Simulation summary

compound & space group & case & theory & remark & result & lab value \\
\hline
Zr$_{3}$Se$_{2}$S$_{4}$ & No. 2 & +1% equibiaxial strain in (001) & r2SCAN+D3(BJ) & - & volume 24.1 Å³ per atom & - \\
CsRbZrF6 & P3m1 & - & GGA-PBEsol & - & volume 18.3 Å³ per atom & - \\
Ag2Ga2SeS3 & P1 & - & MACE-MPA-0 (machine-learned potential) & - & volume 23.1 Å³ per atom & - \\
Hg$_{2}$ZnTe$_{3}$ & No. 5 & - & PBE+D3 & doubtful & hole mass (harmonic mean over directions) 0.513 m_e & - \\
TiBr$_{2}$ (titanium(II) bromide) & - & nanosheet, uniaxial Δa/a$_{0}$ = +1.2%, with a the shortest lattice vector & GGA-PBEsol & doubtful: the gap is so narrow that the bands may be inverted & hole mass (harmonic mean over directions) 1.611 m_e & - \\
CoPd & No. 221 & - & GGA-PBE & - & magnetic moment 1.12 μB per atom & CoPd (Fm-3m): saturation moment per atom 1.16 μB (extrapolated to 0 K and infinite field, magnetic induction) \\
HfZrN2 & P4/mmm & - & GGA-PBE & - & density of states within about 0.2 eV of the Fermi level 0.309 states/eV per atom; mean Fermi velocity 10.08 10⁵ m/s & - \\
Ge7SeTe6 & R3 & -2.4% biaxial strain in the (0001) plane & r²SCAN & - & volume 27.1 Å³ per atom & - \\
YLuAl2O6 & I-42m & at 20 GPa & PBE0@PBE & - & theoretical band gap 6.36 eV & - \\
SnO (stannous oxide) & - & nanosheet & WC & - & electron affinity 2.30 eV & - \\
Zr$_{3}$VB$_{4}$ & No. 6 & - & GGA-PBE & - & formation energy -0.66 eV per atom & - \\
Ag & Fm-3m & - & PET-OMAD-S (machine-learned potential) & - & volume 16.6 Å³ per atom & volume 16.87 Å³/atom (diffraction) \\
NaZnAs & P4/nmm & +1.5% biaxial strain in the (001) plane & SevenNet-l3i5 (machine-learned potential) & - & lowest optical phonon at the zone centre (negative if imaginary) 79.45 cm⁻¹ & - \\
rock-salt CsCl & Fm-3m & - & GGA-PBEsol & - & volume 41.1 Å³ per atom & volume 43.24 Å³/atom (diffraction) \\
Ti$_{2}$PtPdSi$_{4}$ & No. 6 & -3.6% equibiaxial strain in (100) & rVV10 & - & volume 16.1 Å³ per atom & - \\
NbWV$_{2}$O$_{8}$ & No. 35 & FM & LDA & - & density of states within about 0.4 eV of the Fermi level 0.496 states/eV per atom; spin polarisation near the Fermi level 5.03 %; largest spin moment on one atom 0.925 μB & - \\
GaAl$_{2}$N$_{3}$ & No. 21 & - & r²SCAN & - & electron effective mass 0.30 electron masses & - \\
ZrTaN$_{2}$ & No. 123 & - & r²SCAN & - & density of states within about 0.2 eV of the Fermi level 0.383 states/eV per atom & - \\
rock salt zirconium monocarbide & No. 225 & - & GGA-PBEsol & without LO-TO splitting & highest zone-center phonon 440 cm⁻¹ & zone-centre TO phonon 13 THz (zone-centre optical mode, TO and LO not distinguished) \\
NiO (nickel monoxide) & No. 129 & - & LDA & - & volume 9.4 Å³ per atom & NiO (Fm-3m): volume 9.12 Å³/atom (diffraction) \\
Cd$_{3}$SeTe$_{2}$ & No. 156 & uniaxial strain ε = +1% along [0001] & r²SCAN & - & lattice constant a 4.523 Å; lattice constant c 22.51 Å; density 5.591 g/cm³; mean distance to the nearest neighbour 2.752 Å; shortest distance from Te to its first shell of neighbours 2.814 Å; longest distance from Te to its first shell of neighbours 2.856 Å & - \\
In$_{2}$ScBN$_{4}$ & No. 8 & at the lattice parameters of Ga$_{2}$ScBN$_{4}$ & GGA-PBEsol & - & mean distance to the nearest neighbour 1.757 Å; mean distance from the In site to its 4 nearest neighbours 2.041 Å & - \\
In$_{3}$GaSe$_{2}$S$_{2}$ & No. 156 & +1.5% equibiaxial strain in (0001) & PBE+D3(BJ) & - & volume 27.2 Å³ per atom & - \\
Hf2Zr2CN3 & R-3m & - & PET-OMat-S (machine-learned potential) & - & volume 12.2 Å³ per atom & - \\
WMoSe$_{4}$ & No. 187 & +1.5% equibiaxial strain in (0001) & PET-OMat-S+D3(BJ) (machine-learned potential) & - & volume 20.3 Å³ per atom & - \\
Hf3ZrO8 & Amm2 & - & MACE-MPA-0 (machine-learned potential) & - & volume 11.4 Å³ per atom & - \\
PdAuSn8 & C222 & -3% biaxial strain in the (100) plane & r²SCAN & - & theoretical band gap 0.00 eV & - \\
SnGe$_{2}$O$_{6}$ & No. 5 & - & GGA-PBEsol & doubtful & shortest distance from O to its first shell of neighbours 1.761 Å & - \\
HfTaC2 & P4/mmm & - & rev-vdW-DF2 & - & elastic Debye temperature 581.7 K & - \\
AgCrSe$_{2}$ (silver chromium diselenide) & No. 160 & - & PBE+U & - & largest spin moment on one atom 3.396 μB & ordered moment 2.55 μB (for Cr, powder neutron diffraction) \\
InF3 & Pm-3m & -3% biaxial strain in the (110) plane & GGA-PBE & - & lowest optical phonon at the zone centre (negative if imaginary) 44.94 cm⁻¹ & - \\
Zn$_{3}$InGaO$_{6}$ & No. 160 & under 12 GPa pressure & PET-OMAD-S (machine-learned potential) & - & volume 11.0 Å³ per atom & - \\